r2SCAN run on Zr2CuGe4 (Cmcm), Si substituting for Ge (site 3 of 4), 6.25% Si finished: cell parameter a = 3.786 Å, b lattice parameter = 33.59 Å, cell parameter along the c axis = 3.775 Å, average nearest-neighbor distance at the 8-coordinate dopant site = 2.770 Å, change in average atomic volume = -0.491 %
PBEsol run on Sc4Pd2Ag intermetallic, film with its surfaces parallel to the (0001) planes, around 15 Å in thickness, indices relative to the ordered structure's axes finished: cell parameter a = 4.639 Å, average nearest-neighbor distance = 2.774 Å, out-of-plane distance between the outermost atoms = 13.06 Å
r2SCAN run on Sc5PtAu4 (P4/mmm), Ti substituting for Sc (site 2 of 3), 1 in 20 (remark: doubtful: the k-mesh, or the interpolation on it, may be too coarse) finished: cell parameter a = 3.356 Å, cell parameter along the c axis = 16.80 Å
r2SCAN+D3(BJ) run on gallium(II) sulfide (Cm) finished: cell parameter a = 6.198 Å, b lattice parameter = 3.580 Å, cell parameter along the c axis = 8.026 Å, crystal density = 3.928 g/cm^3, average nearest-neighbor distance = 2.326 Å, average distance between S and its 3 nearest neighbours = 2.326 Å; vs experimental value: GaS (P63/mmc): density 3.86 g/cm³ (298 K)
PBEsol run on Ca3La4 intermetallic, film with its surfaces parallel to the (101) planes, ~11 Å slab cut parallel to the {771} planes of the cubic parent structure finished: cell parameter a = 3.713 Å, b lattice parameter = 37.68 Å, average nearest-neighbor distance = 3.524 Å, out-of-plane distance between the outermost atoms = 9.969 Å
PBEsol run on silver copper oxide (AgCuO2) (P21/c) finished: cell parameter a = 5.814 Å, b lattice parameter = 3.262 Å, cell parameter along the c axis = 5.108 Å, crystal density = 7.394 g/cm^3, average nearest-neighbor distance = 1.918 Å, lattice parameter β (conventional cell) = 109.4 °
r2SCAN+rVV10 run on 2H-molybdenum ditelluride (P63/mmc) finished: cell parameter a = 3.542 Å, cell parameter along the c axis = 14.19 Å; vs experimental value: a = 3.519, c = 13.963 Å (2H hexagonal, powder, 300 K, X-ray pair distribution function refinement)
HSE06 run on Bi2SSeI2, 2D sheet finished: cell parameter a = 4.223 Å, b lattice parameter = 7.460 Å, out-of-plane distance between the outermost atoms = 3.941 Å
r2SCAN run on magnesium silver indium sulfide (Mg2AgInS4) (Cm) finished: cell parameter a = 14.78 Å, b lattice parameter = 4.063 Å, cell parameter along the c axis = 7.053 Å, crystal density = 3.527 g/cm^3, average nearest-neighbor distance = 2.444 Å, lattice parameter β (conventional cell) = 117.4 °
r2SCAN run on yttrium indium vanadium oxide (YInV2O8) (I-4m2), titanium atom occupying a vanadium lattice site (site 2 of 2), substitution level 1/8 finished: cell parameter a = 7.004 Å, cell parameter along the c axis = 6.305 Å, average nearest-neighbor distance at the 4-coordinate dopant site = 1.803 Å, change in average atomic volume = 0.947 %
r2SCAN run on calcium aluminum selenide (CaAl2Se4) (Cccm), silicon atom occupying an aluminum lattice site, substitution level 1/12 finished: cell parameter a = 6.253 Å, b lattice parameter = 10.68 Å, cell parameter along the c axis = 10.68 Å, average nearest-neighbor distance at the 4-coordinate dopant site = 2.442 Å, change in average atomic volume = 0.169 %
r2SCAN run on D022 titanium trialuminide, manganese atom occupying an aluminum lattice site (site 1 of 2), substitution level 1/27 finished: cell parameter a = 3.836 Å, cell parameter along the c axis = 8.514 Å, average nearest-neighbor distance at the 12-coordinate dopant site = 2.809 Å, change in average atomic volume = 0.077 %
r2SCAN run on HfRhNi2 intermetallic (P4/mmm), manganese atom occupying a rhodium lattice site, substitution level 1/8 finished: cell parameter a = 3.773 Å, cell parameter along the c axis = 3.795 Å, average nearest-neighbor distance at the 12-coordinate dopant site = 2.668 Å, change in average atomic volume = 0.070 %
r2SCAN run on CdZn3O4 (I-42m), Ga substituting for Cd, 1 in 4 finished: cell parameter a = 4.667 Å, cell parameter along the c axis = 9.247 Å, average nearest-neighbor distance at the 4-coordinate dopant site = 1.889 Å, change in average atomic volume = -1.456 %
r2SCAN run on yttrium scandium antimonide (YScSb2) (P-3m1) finished: cell parameter a = 4.256 Å, cell parameter along the c axis = 7.227 Å
HSE06 run on yttrium silver sulfide (YAgS2) (P3m1) finished: cell parameter a = 4.032 Å, cell parameter along the c axis = 6.676 Å, crystal density = 4.609 g/cm^3, average nearest-neighbor distance = 2.578 Å, average distance between Y and its 6 nearest neighbours = 2.747 Å
r2SCAN run on lanthanum yttrium aluminum oxide (LaY2AlO6) (Pmn21), calcium atom occupying a lanthanum lattice site, substitution level 1/4 finished: cell parameter a = 8.826 Å, b lattice parameter = 5.584 Å, cell parameter along the c axis = 5.584 Å, average nearest-neighbor distance at the 5-coordinate dopant site = 2.329 Å, change in average atomic volume = -1.132 %
r2SCAN run on Ta2NbVN4 (Pmm2), O substituting for N (next to 1 Nb, 3 Ta and 2 V), 1 in 16 finished: cell parameter a = 2.905 Å, b lattice parameter = 5.656 Å, cell parameter along the c axis = 5.018 Å, average nearest-neighbor distance at the 6-coordinate dopant site = 2.217 Å, change in average atomic volume = 0.154 %
HSE06 run on monazite-type LaAsO4 (P21/c) finished: cell parameter a = 6.781 Å, b lattice parameter = 7.236 Å, cell parameter along the c axis = 8.428 Å; vs experimental value: b = 7.21 Å (X-ray diffraction, on the paper's own axes)
r2SCAN run on YbRhIn5 intermetallic (P4/mmm) finished: cell parameter a = 4.617 Å, cell parameter along the c axis = 7.461 Å; vs experimental value: a = 4.604, c = 7.447 Å (single crystal, single-crystal X-ray diffraction)
r2SCAN run on magnesium cadmium telluride (Mg2Cd5Te7) (R3m), arsenic atom occupying a tellurium lattice site (site 6 of 7), substitution level 1/21 finished: cell parameter a = 4.605 Å, cell parameter along the c axis = 78.76 Å, average nearest-neighbor distance at the 4-coordinate dopant site = 2.604 Å, change in average atomic volume = -1.129 %
PBEsol run on BaSrCu intermetallic (P1) finished: cell parameter a = 4.320 Å, b lattice parameter = 7.438 Å, cell parameter along the c axis = 8.033 Å
r2SCAN run on Zr3Pt2PdZn3 intermetallic (P-62m) finished: cell parameter a = 7.179 Å, cell parameter along the c axis = 3.495 Å, crystal density = 10.29 g/cm^3, average nearest-neighbor distance = 2.674 Å, minimum interatomic distance = 2.578 Å
PBEsol run on Co2AgAl3 intermetallic (P4/mmm) finished: cell parameter a = 2.817 Å, cell parameter along the c axis = 9.689 Å, crystal density = 6.624 g/cm^3, average nearest-neighbor distance = 2.500 Å, minimum interatomic distance = 2.430 Å
PBEsol run on magnesium mercury zinc selenide (Mg2HgZnSe4) (I-42m) finished: cell parameter a = 5.936 Å, cell parameter along the c axis = 11.71 Å, crystal density = 5.077 g/cm^3, average nearest-neighbor distance = 2.504 Å, average distance between Se and its 4 nearest neighbours = 2.561 Å
r2SCAN run on ordered CaSe0.5Te0.5 (P4/mmm) finished: cell parameter a = 4.367 Å, cell parameter along the c axis = 6.175 Å
r2SCAN run on stannite copper cadmium tin sulfide (I-42m), bismuth atom occupying a copper lattice site, substitution level 1/8 finished: cell parameter a = 5.589 Å, cell parameter along the c axis = 11.31 Å, average nearest-neighbor distance at the 4-coordinate dopant site = 2.694 Å, change in average atomic volume = 4.034 %
r2SCAN run on ordered Sn0.6Ge0.4 (R3m) finished: cell parameter a = 4.408 Å, cell parameter along the c axis = 53.71 Å, crystal density = 5.527 g/cm^3, average nearest-neighbor distance = 2.636 Å, average distance between Ge and its 4 nearest neighbours = 2.649 Å
r2SCAN run on CsKO2 (C2/c), Ca substituting for K, 1 in 8 finished: cell parameter a = 7.228 Å, b lattice parameter = 7.650 Å, cell parameter along the c axis = 6.958 Å, average nearest-neighbor distance at the 4-coordinate dopant site = 2.330 Å, change in average atomic volume = 3.604 %
r2SCAN run on WPt4 intermetallic (C2/m), copper atom occupying a platinum lattice site, substitution level 1/24 finished: cell parameter a = 8.824 Å, b lattice parameter = 3.891 Å, cell parameter along the c axis = 6.248 Å, average nearest-neighbor distance at the 12-coordinate dopant site = 2.749 Å, change in average atomic volume = -0.610 %
r2SCAN run on GeSi11 (R3), nitrogen atom occupying a germanium lattice site, substitution level 1/4 finished: cell parameter a = 6.592 Å, cell parameter along the c axis = 18.89 Å, average nearest-neighbor distance at the 4-coordinate dopant site = 2.009 Å, change in average atomic volume = -2.923 %
r2SCAN run on Ca2Ir4Ga3Al intermetallic (P-4m2) finished: cell parameter a = 4.219 Å, cell parameter along the c axis = 10.18 Å